{"formula": "cubic LaTiO3", "sg": "Pm-3m, #221", "case": "biaxial ε_∥ = +1.2%, (001) plane", "xc": "DFT-PBEsol", "density of states within about 0.2 eV of the Fermi level [states/eV per atom]": 0.393, "energy relative to the unstrained cell [meV/atom]": 3.581, "mean in-plane stress, positive in tension [GPa]": 4.059}
{"formula": "Ba2YbSbO6", "sg": "Fm-3m", "xc": "DFT-PBE", "remark": "4f levels left out", "shear modulus (Hill average) [GPa]": 86.05, "Young's modulus (Hill average) [GPa]": 212.8, "elastic constant C11 [GPa]": 262.5, "elastic constant C12 [GPa]": 70.80, "elastic constant C44 [GPa]": 80.08}
{"formula": "Ag4PdAuSn2", "sg": "Pm, #6", "xc": "DFT-PBE", "density of states within about 0.2 eV of the Fermi level [states/eV per atom]": 0.310}
{"formula": "Ag2PbGeTe4", "sg": "Ama2, #40", "case": "biaxial ε_∥ = -2.4%, (001) plane", "xc": "DFT-r2SCAN", "lattice constant a [Å]": 10.92, "lattice constant b [Å]": 11.17, "lattice constant c [Å]": 8.121, "density [g/cm³]": 6.743, "mean distance to the nearest neighbour [Å]": 2.701, "shortest distance from Pb to its first shell of neighbours [Å]": 3.165}
{"formula": "rock-salt NbC", "sg": "Fm-3m, #225", "measured": "zone-centre TO phonon 17 THz (zone-centre optical mode, TO and LO not distinguished)", "xc": "DFT-PBE", "remark": "without LO-TO splitting", "top optical phonon [cm-1]": 517}
{"formula": "PtCuAl", "sg": "P3m1", "xc": "DFT-PBEsol", "density of states within about 0.2 eV of the Fermi level [states/eV per atom]": 0.446, "shear modulus (Hill average) [GPa]": 58.79, "Young's modulus (Hill average) [GPa]": 158.0, "elastic constant C11 [GPa]": 235.0, "elastic constant C12 [GPa]": 126.3, "elastic constant C13 [GPa]": 124.6}
{"formula": "InSe", "case": "2D slab", "xc": "MACE-MPA-0+D3(BJ) (machine-learned potential)", "mean in-plane Young's modulus of the sheet [N/m]": 50.34}
{"formula": "ZnSnSi2O7", "sg": "C2, #5", "xc": "MACE-MPA-0 (machine-learned potential)", "remark": "without LO-TO splitting", "top optical phonon [cm-1]": 1094}
{"formula": "Sn3P2S3", "sg": "P-62m, #189", "xc": "DFT-PBE", "density of states within about 0.2 eV of the Fermi level [states/eV per atom]": 0.502}
{"formula": "ScNbSn4", "sg": "I422, #97", "xc": "PET-OMat-S (machine-learned potential)", "lowest optical phonon at the zone centre (negative if imaginary) [cm⁻¹]": 64.30}
{"formula": "rock-salt TiN", "sg": "Fm-3m, #225", "xc": "PET-MAD-S 1.6 (machine-learned potential)", "remark": "without LO-TO splitting", "top optical phonon [cm-1]": 535}
{"formula": "Mo2SiGe3", "sg": "Pm, #6", "case": "external pressure of 15 GPa", "xc": "DFT-r2SCAN", "longest distance from Ge to its first shell of neighbours [Å]": 2.997, "change in volume [%]": -6.878}
{"formula": "Sn3C", "sg": "P3m1", "xc": "PET-OMat-S (machine-learned potential)", "energy of formation [eV/atom]": 0.53}
{"formula": "MgCdSn2O6", "sg": "R3, #146", "case": "under uniaxial strain of +3% in the [0001] direction", "xc": "DFT-PBEsol", "hole mass (harmonic mean over directions) [m_e]": 2.129, "energy relative to the unstrained cell [meV/atom]": 4.885, "uniaxial stress, positive in tension [GPa]": 4.551}
{"formula": "In2GaP3", "sg": "P3m1", "xc": "DFT-r2SCAN", "energy of formation [eV/atom]": -0.38}
{"formula": "GeSb2Se4", "case": "2D slab", "xc": "HSE06@PBE", "remark": "doubtful", "ionization energy [eV]": 5.86}
{"formula": "Ca3Al", "sg": "Fm-3m", "xc": "DFT-r2SCAN", "computed band gap [eV]": 0.00}
{"formula": "WVC2", "sg": "Pmm2, #25", "case": "biaxial ε_∥ = -2.25%, (100) plane", "xc": "PET-MAD-S 1.6 (machine-learned potential)", "energy relative to the unstrained cell [meV/atom]": 20.98, "mean in-plane stress, positive in tension [GPa]": -15.46}
{"formula": "In4Ga3AlN8", "sg": "P-4, #81", "case": "biaxial ε_∥ = +3%, (001) plane", "xc": "DFT-PBEsol", "lattice constant a [Å]": 4.871, "lattice constant c [Å]": 9.044, "density [g/cm³]": 6.249, "mean distance to the nearest neighbour [Å]": 2.008, "shortest distance from In to its first shell of neighbours [Å]": 2.150, "longest distance from In to its first shell of neighbours [Å]": 2.169}
{"formula": "zinc-blende SiGe", "sg": "F-43m", "case": "-2% uniaxial strain along [111]", "measured": "Si0.5Ge0.5 (diamond-type random alloy, Fd-3m): highest zone-centre phonon 490 cm⁻¹ (film, 300 K, Raman scattering)", "xc": "GFN1-xTB (tight binding)", "remark": "without LO-TO splitting", "top optical phonon [cm-1]": 347}
{"formula": "ScAlO3", "sg": "R3m, #160", "xc": "DFT (LDA)", "mean electron mass [m_e]": 0.75}
{"formula": "Sn2ZrSiGe4", "sg": "Pm, #6", "xc": "DFT-r2SCAN", "volume [Å³/atom]": 27.2}
{"formula": "HfSi2O6", "sg": "C222, #21", "case": "shear strain of +2.4% between the [100] and [001] directions", "xc": "DFT (LDA)", "computed smallest direct gap [eV]": 4.992}
{"formula": "AlN", "sg": "F-43m, #216", "case": "biaxial ε_∥ = -0.8%, (001) plane", "measured": "unstrained AlN (zincblende, F-43m): band gap 5.4 eV (indirect)", "xc": "DFT-PBE", "computed band gap [eV]": 3.26}